First-principles data

Formula  Symmetry  Theory  Result  expt.
cubic GdAs  Fm-3m  optB86b-vdW  lattice constant a 5.851 Å  a = 5.854 Å
trigonal Mo2FeRbO8  P-3m1  revPBE  lattice constant a 5.794 Å; lattice constant c 8.322 Å  a = 5.69, c = 7.48 Å
orthoferrite FeYbO3  -  DFT (LDA)  lattice constant a 5.335 Å; lattice constant b 7.203 Å; lattice constant c 4.997 Å  a = 5.557, b = 7.57, c = 5.231 Å (powder XRD, on the paper's own axes)
AlO(OH)  Pmn21  hybrid DFT (HSE06)  lattice constant a 2.829 Å; lattice constant b 4.230 Å; lattice constant c 4.715 Å  a = 2.832, b = 4.224, c = 4.713 Å (diffraction, on the paper's own axes)
triclinic BaPdI4O12  P1  DFT (LDA)  lattice constant a 5.571 Å; lattice constant b 7.090 Å; lattice constant c 7.718 Å; cell angle α 105.63 degrees; cell angle β 92.10 degrees; cell angle γ 113.16 degrees  -
tetragonal AlNdGe  I41md  revPBE  lattice constant a 4.301 Å; lattice constant c 14.834 Å  a = 4.224, c = 14.624 Å (tetragonal LaPtSi type, 4.8 K, single crystal neutron diffraction)
Zn2SiO4-I  -  HSE06+D3  lattice constant a 13.886 Å; lattice constant c 9.277 Å  a = 13.94, c = 9.309 Å (willemite, phenacite type)
α-Cd3P2  P42/nmc  rev-vdW-DF2  lattice constant a 8.796 Å; lattice constant c 12.353 Å  a = 8.77, c = 12.3 Å (D5_9 type)
wurtzite AgI  -  AM05  lattice constant a 4.599 Å; lattice constant c 7.505 Å  a = 4.596, c = 7.5 Å (iodargyrite, zincite type, 298 K, X-ray diffraction)
orthorhombic VCu2RbS4  Ama2  MS2  lattice constant a 7.396 Å; lattice constant b 18.426 Å; lattice constant c 5.369 Å  a = 7.382, b = 18.187, c = 5.413 Å (293 K, diffraction, on the paper's own axes)
cubic SrGeO3  -  rVV10  lattice constant a 3.876 Å  -
zinc-blende CuCl  F-43m  r²SCAN0  lattice constant a 5.402 Å  a = 5.407 Å (zincblende, 298 K)
fluorite-type Ga2Au  -  DFT (r2SCAN)  lattice constant a 6.103 Å  a = 6.06 Å (C1 (fluorite or antifluorite type))
monoclinic ZrLi2O3  -  r²SCANh  lattice constant a 5.364 Å; lattice constant b 9.010 Å; lattice constant c 5.390 Å; cell angle β 112.14 degrees  a = 5.422, b = 9.022, c = 5.419 Å (neutron powder diffraction, on the paper's own axes)
A15 IrTi3  -  DFT (PBE)  lattice constant a 5.016 Å  a = 5.01 Å (A15)
tausonite (TiSrO3)  -  revPBE  lattice constant a 3.962 Å  a = 3.903 Å (cubic perovskite, powder, XRD Rietveld refinement)
cubic Eu3S4  I-43d  r²SCAN0  lattice constant a 8.573 Å  a = 8.527 Å (diffraction)
TlCr5Se8  C2/m  LAK  lattice constant a 19.282 Å; lattice constant b 3.731 Å; lattice constant c 9.267 Å; cell angle β 105.42 degrees  a = 18.699, b = 3.594, c = 8.942 Å (diffraction, on the paper's own axes)
cubic CaF2  Fm-3m  rev-vdW-DF2  lattice constant a 5.456 Å  a = 5.451 Å (100 K, diffraction)
cubic perovskite TiBaO3  -  SCAN  lattice constant a 3.989 Å  a = 3.98 Å (E2_1 (perovskite type))
α-Sb5O7I  -  PBE+D3  lattice constant a 6.780 Å; lattice constant b 12.593 Å; lattice constant c 13.434 Å; cell angle β 121.36 degrees  -
orthorhombic MgCs2Ge3Se8  P212121  optB88-vdW  lattice constant a 7.708 Å; lattice constant b 12.603 Å; lattice constant c 18.009 Å  a = 7.663, b = 12.724, c = 17.772 Å (293 K, diffraction, on the paper's own axes)
HgCdSBr  Cmmm  BEEF-vdW  lattice constant a 9.814 Å; lattice constant b 17.805 Å; lattice constant c 5.549 Å  -
monoclinic InKSe2  C2/c  DFT (LDA)  lattice constant a 11.253 Å; lattice constant b 11.254 Å; lattice constant c 15.286 Å; cell angle β 100.26 degrees  -